Compound; Space group; System; Functional; Remark; Result; experimental value
cadmoselite (cadmium selenide); -; -; LDA; -; atomic volume 27.2 Å3/atom; volume = 28.05 Å³/atom (diffraction)
GaHSnSr; #156; -; PBE; -; atomic volume 22.6 Å3/atom; volume = 22.59 Å³/atom (diffraction)
rock-salt hafnium monocarbide; -; +1.5% shear deformation between [001] and [110]; PBE; -; "near-Fermi-level density of states (DOS, window half-width ≈ 0.2 eV) 0.138 states/eV per atom; strain-induced change in total energy 1.567 meV/atom; shear stress component 2.662 GPa"; -
Nb4Si2CN; P-3m1; -; PBEsol; -; intrinsic resistivity at 300 K 26.5 μΩ cm; -
ceria (CeO2); Fm-3m; +2% biaxial strain in the (001) plane, other dimensions held; LAK; -; "strain-induced change in total energy 13.08 meV/atom; mean in-plane stress σ∥ (positive = tensile) 8.196 GPa"; -
NaGe3; Pm-3m; -; PBE+D3(BJ); -; bulk modulus 55 GPa; -
lanthanum aluminum germanide (LaAlGe); #129; -; PW91; -; formation energy per atom -0.51 eV per atom; -
gallium(III) arsenide (GaAs); -; P = 6 GPa; GFN1-xTB (tight binding); -; atomic volume 22.1 Å3/atom; GaAs (F-43m) at ambient pressure: volume = 22.59 Å³/atom (diffraction)
AuGa2; #225; -; PBEsol; doubtful; total EPC strength λ 0.520; electron–phonon coupling constant = 0.442 (fluorite, single crystal, by McMillan's formula, from measured Tc, assuming mu* = 0.1)
Nowotny–Juza lithium zinc phosphide; -; -; HSE06; -; calculated bandgap 1.93 eV; band gap = 2.12 eV (95 K)
Ca3Cl3P; #221; -3% equibiaxial strain in (001); PBEsol; -; calculated bandgap 1.45 eV; -
zinc-blende AlP; F-43m; at 8 GPa; PBEsol+D3; -; hole conductivity effective mass (directional harmonic mean) 0.362 m_0; -
rock-salt hafnium mononitride; #225; P = 10 GPa; LDA; -; "near-Fermi-level density of states (DOS, window half-width ≈ 0.2 eV) 0.281 states/eV per atom; mean carrier speed at the Fermi energy 11.61 10⁵ m/s; free-carrier plasma energy averaged over all directions 9.721 eV; ρ × λ (directional average) 6.267 10⁻¹⁶ Ω m²"; HfN (Fm-3m): plasma energy = 7.3 eV (film, 295 K, Drude-Lorentz fit to published optical spectra)
silicon (Si); -; P = 4.5 GPa; PBEsol; -; "a 5.357 Å; crystallographic density Dx 2.427 g/cc; average nearest-neighbor distance 2.319 Å; shortest Si nearest-neighbour distance 2.319 Å; largest Si–ligand distance in the first coordination shell 2.319 Å; volumetric change -4.277 %"; Si (Fd-3m) at ambient pressure: a = 5.431 Å (crystalline), density = 2.33 g/cm³ (bulk)
Al2MoN2V3; #156; -; r2SCAN; -; formation energy per atom -0.73 eV per atom; -
O3-NaO2Rh; -; +1% equibiaxial strain in (0001); PBEsol; -; calculated bandgap 1.11 eV; unstrained NaO2Rh (R-3m): band gap = 1.8 eV (298 K, UV-vis diffuse reflectance)